formula & space group & case & measured & method & remark & electron affinity [eV] \\
\hline
rock-salt CaSe & Fm-3m & (001) surface, 11.8 Å film & CaSe (Fm-3m): electron affinity 2.32 eV (temperature dependence of conductivity and thermionic emission) & DFT-r2SCAN & - & 2.41 \\
ordered Sb$_{2}$S$_{2.5}$Se$_{0.5}$ & Cm, monoclinic & two-dimensional structure, 1L nanosheet & - & PBE+D3(BJ) & doubtful & 4.86 \\